Computed values

BaHBr2 (P2/m)
functional: DFT (PBEsol)
remark: doubtful
average electron effective mass: 0.52 m_e

GaZn₂AlSr (Imm2, No. 44)
functional: DFT (r2SCAN)
density: 5.169 g/cm³
average nearest-neighbor distance ⟨dNN⟩: 2.718 Å
unit-cell edge length a: 4.259 Å
b-axis lattice constant: 4.278 Å
unit cell dimension c: 11.11 Å
Al-site bond length averaged over the 4 nearest neighbours: 2.608 Å

Au₂Nb (P6/mmm, No. 191)
functional: PET-OMAD-S (machine-learned potential)
volume per atom: 16.8 Å³/atom
lab value: volume = 16.89 Å³/atom (diffraction)

SnPtPd₂ (P4/mmm, No. 123), -4.5% (001) biaxial strain, out-of-plane dimension fixed
functional: hybrid DFT (HSE06)
remark: doubtful: the average over energy may be far from the value at the Fermi level itself, and can even change the other way
average DOS within approximately ±0.2 eV of the Fermi level: 0.222 states/eV per atom

AlHf₂ (I4/mmm, No. 139)
functional: hybrid DFT (HSE06)
volume per atom: 20.3 Å³/atom

AlCuPt (Ama2, No. 40)
functional: PET-MAD-S 1.6 (machine-learned potential)
formation energy from the elements: -0.63 eV per atom

InB3Sb2As2 (Amm2)
functional: DFT (r2SCAN)
remark: without LO-TO splitting
highest Γ-point phonon frequency: 609 cm^-1

Cu₂LuYTe₄ (P2/m, No. 10)
functional: AM05
remark: doubtful: it includes the strain energy of another functional's geometry
formation energy from the elements: -0.83 eV per atom

alpha-zinc pyrovanadate
functional: DFT (r2SCAN)
min. Zn–1NN distance: 1.942 Å
longest Zn bond length in the first coordination shell: 2.086 Å

Ag₄CaBaSi₄ (Cmmm, No. 65)
functional: hybrid DFT (HSE06)
calculated energy gap: 0.00 eV

Ga₃In₂P₄Sb (Cm, No. 8)
functional: N12
harmonic average of the effective mass of holes over crystal directions: 0.163 m_e
In₅P₄Sb–Ga₅P₄Sb mixing energy (Cm endmembers as reference): 6.650 meV atom⁻¹

θ-CuAl₂ (I4/mcm, No. 140)
functional: optB86b-vdW
average DOS within approximately ±0.4 eV of the Fermi level: 0.340 states/eV per atom

chalcopyrite cadmium germanium arsenide
functional: DFT (r2SCAN)
lowest zone-center optical phonon frequency (negative if imaginary): 46.64 cm^-1

Au₅Co (Cmmm, No. 65)
functional: PBEsol+SOC
remark: not the ground state
average DOS within approximately ±0.2 eV of the Fermi level: 0.840 states/eV per atom
maximum site-projected spin moment: 1.845 μ_B
largest absolute orbital contribution to an atom's magnetic moment: 0.091 μ_B

palmierite-type barium orthovanadate, uniaxially strained by +0.75% along [11̄00]
functional: PET-OMAD-S (machine-learned potential)
volume per atom: 15.6 Å³/atom
lab value: unstrained Ba3V2O8 (R-3m): volume = 15.79 Å³/atom (diffraction)

Mg3HfZrTiN6 (C2)
functional: DFT (r2SCAN)
harmonic average of the effective mass of holes over crystal directions: 0.468 m_e
ω_max(Γ) of the simulation cell: 679.6 cm^-1
Mg₃HfTi₂N₆–Mg₃HfZr₂N₆ mixing energy (C2/m endmembers as reference): 11.06 meV atom⁻¹

CaPdAu4 (Amm2)
functional: DFT (r2SCAN)
volume per atom: 20.1 Å³/atom

AuSrH₃ (R3m, No. 160)
functional: DFT-LDA
remark: doubtful: it relaxed to a cell whose proportions differ from the given one's by over 8%
calculated energy gap: 0.00 eV

HgAu₂SiS₂Se₂ (C2, No. 5)
functional: PET-OMat-S (machine-learned potential)
bulk modulus K: 8 GPa

hexagonal La2O3 (P-3m1), +3.6% shear strain between [0001] and [11-20]
functional: DD-PBE0
calculated lowest direct bandgap: 5.833 eV
lab value: La2O3 (C-form, Ia-3): optical gap = 5.6 eV (film, onset of strong absorption, UV absorption edge)

RhLaSi (P4/nmm, No. 129)
functional: vdW-DF-cx
remark: doubtful: it relaxed to a cell whose proportions differ from the given one's by over 8%
formation energy from the elements: -0.93 eV per atom

RuNiZr₄ (I422, No. 97)
functional: MACE-MPA-0 (machine-learned potential)
bulk modulus K: 123 GPa

Ti₄C₂SnP (P6̄m2, No. 187)
functional: PET-OMAD-S (machine-learned potential)
bulk modulus K: 154 GPa

Na3Li5S4 (Pm)
functional: DFT (PBEsol)
VRH shear modulus G: 14.66 GPa
E_Hill: 38.09 GPa
ω_max(Γ) of the simulation cell: 474.9 cm^-1
ν (Hill average): 0.299
longitudinal wave speed cL in a polycrystal: 5.298 km/s
polycrystalline transverse sound velocity: 2.836 km/s